First-principles data

MoP2 (P6/mmm) by PBEsol -> D(E) averaged from about 0.2 eV below to about 0.2 eV above E_F 0.610 states/eV per atom, mean Fermi speed 5.862 10⁵ m/s
anatase HfO2 (#141) by PBEsol (remark: doubtful) -> bulk modulus B 197 GPa [experiment: HfO2 (PbCl2 type, Pnma): bulk modulus = 340 GPa]
CaBe2P2 (#164) by HSE06 -> computed energy band gap 1.38 eV
Sn2SbAs (P4/mmm) by PBE (remark: doubtful) -> D(E) averaged from about 0.4 eV below to about 0.4 eV above E_F 0.445 states/eV per atom
TaPt2Al (#123) by r2SCAN (remark: without LO-TO splitting) -> highest phonon wavenumber at q = 0 (without LO–TO splitting) 311 cm^-1
Be (#194), -1.2% uniaxial deformation along [0001] by PBEsol -> lattice parameter a 2.254 Å, c-axis length 3.521 Å, D_calc 1.933 g cm⁻³, ⟨d_NN⟩ 2.189 Å, smallest first-neighbour distance of beryllium 2.189 Å, maximum distance from Be to its first-shell neighbors 2.254 Å [experiment: unstrained Be (hex, P63/mmc): density = 1.848 g/cm³; unstrained Be (hexagonal, P63/mmc): a = 2.27, c = 3.59 Å]
AlB2-type LuB2 (P6/mmm) by PBEsol -> D(E) averaged from about 0.2 eV below to about 0.2 eV above E_F 0.288 states/eV per atom, mean Fermi speed 6.911 10⁵ m/s, unscreened plasma energy averaged over polarisation directions 5.909 eV, intraband plasma frequency ω_p (E ∥ ab) 6.018 eV, c-axis unscreened plasma energy 5.685 eV, ρ × λ (directional average) 10.00 10⁻¹⁶ Ω m²
InAlP2 (#115), (100) in-plane biaxial strain of +2.4%, no out-of-plane cell relaxation by PBEsol -> ⟨d_NN⟩ 2.455 Å, smallest first-neighbour distance of phosphorus 2.413 Å, maximum distance from P to its first-shell neighbors 2.574 Å
CsCl-type MgRh (Pm-3m) by LDA -> D(E) averaged from about 0.2 eV below to about 0.2 eV above E_F 0.608 states/eV per atom, mean Fermi speed 6.103 10⁵ m/s, unscreened plasma energy averaged over polarisation directions 7.150 eV, ρ × λ (directional average) 7.615 10⁻¹⁶ Ω m²
K7LiS4 (#215) by HSE06@PBE -> computed energy band gap 3.34 eV
SrMg2N2 (#164), +0.8% uniaxial deformation along [11-20] by PET-MAD-S 1.6 (machine-learned potential) -> energy relative to the unstrained structure 0.447 meV per atom, stress along the uniaxial loading direction (positive for tension) 1.272 GPa
RuCuTi2 (#123) by PBEsol -> formation energy per atom -0.40 eV/atom
InBN2 (#115), under biaxial strain of -1% in the (001) plane by HSE06@PBE -> computed min. direct gap 1.941 eV
CsCl-type CaHg by optB88-vdW -> D(E) averaged from about 0.2 eV below to about 0.2 eV above E_F 0.620 states/eV per atom, mean Fermi speed 7.278 10⁵ m/s
A15 V3Sn by PBEsol -> D(E) averaged from about 0.2 eV below to about 0.2 eV above E_F 1.471 states/eV per atom
L12 Ni3Ge (#221), +1.6% uniaxial deformation along [111] by PBE -> volume 11.6 Å³/atom
GaAlO3 (#160) by LDA (remark: doubtful: it relaxed to a cell whose proportions differ from the given one's by over 8%) -> hole eff. mass (directional harmonic avg.) 0.759 m0
cubic HgF2 by PBE (remark: without LO-TO splitting) -> highest phonon wavenumber at q = 0 (without LO–TO splitting) 225 cm^-1
TaMo2 (#139) by PBE -> frequency of the lowest Γ-point optical mode (negative values denote imaginary frequencies) 163.4 cm^-1
2H-Ag, hcp (A3) input geometry by PBEsol -> ρ_ab (phonon-limited, 300 K) 1.922 micro-ohm cm, c-axis resistivity due to electron-phonon scattering at 300 K 1.899 micro-ohm cm, electron-phonon coupling parameter 0.140, conduction-electron mean free path at 300 K 45.41 nm [experiment: Ag (Fm-3m): resistivity = 1.61 μΩ cm (bulk), electron–phonon coupling constant = 0.1 (point-contact (transport-like) lambda, free-electron model, point-contact spectroscopy); Ag (fcc, Fm-3m): resistivity = 1.6 μΩ cm (293 K)]
Re (Fm-3m) by PBEsol -> volume 14.6 Å³/atom [experiment: Re (P63/mmc): volume = 14.71 Å³/atom (diffraction)]
rock salt HfC (#225), pressurized to 4 GPa by PET-OMAD-S (machine-learned potential) -> polycrystalline longitudinal elastic wave velocity v_l 5.991 km/s, v_t (polycrystal) 3.578 km/s, Debye temperature (elastic) 514.4 K [experiment: HfC (Fm-3m) at ambient pressure: Debye temperature = 553 K (from elastic constants, per gram-atom basis, average or preferred value)]
VZrTi2N4 (#123) by TPSS -> D(E) averaged from about 0.2 eV below to about 0.2 eV above E_F 0.514 states/eV per atom
PbF2 (Fm-3m), at 10 GPa by PET-OMAD-S (machine-learned potential) -> polycrystalline longitudinal elastic wave velocity v_l 4.078 km/s, v_t (polycrystal) 1.520 km/s, Debye temperature (elastic) 206.5 K [experiment: PbF2 (fluorite, Fm-3m) at ambient pressure: longitudinal speed of sound = 3.407 km/s (298 K, Hill average of single-crystal elastic constants, resonance), transverse speed of sound = 1.72 km/s (polycrystal); PbF2 (β, Fm-3m) at ambient pressure: Debye temperature = 218 K]
NaBiSe2 (#166), at the lattice parameters of NaInSe2 by rSCAN -> electron effective mass 0.20 m0
Nb3ZrN4 (#187) by LDA -> computed energy band gap 0.00 eV
CuAu-ordered Ga2PAs (#115) by r2SCAN -> volume 21.7 Å³/atom
zinc-blende GaP (F-43m), at 2 GPa by PBE+D3 (remark: doubtful) -> electron effective mass 0.32 m0 [experiment: GaP (F-43m): electron mass = 0.25 m_e (n-type, cyclotron mass, B along [100], pulsed-field cyclotron resonance)]
InAlSb2 (P3m1) by r2SCAN -> computed energy band gap 0.84 eV
PtCu (#187), at the lattice parameters of AlCu by r2SCAN -> intrinsic resistivity at 300 K 4.8 micro-ohm cm
VAlB (Cmcm), on the lattice of MoAlB by LDA -> computed energy band gap 0.00 eV
Mg2Si (Fm-3m), -2.4% uniaxial strain along [111] by PBEsol -> volume 20.8 Å³/atom [experiment: unstrained Mg2Si (Fm-3m): volume = 21.34 Å³/atom (diffraction)]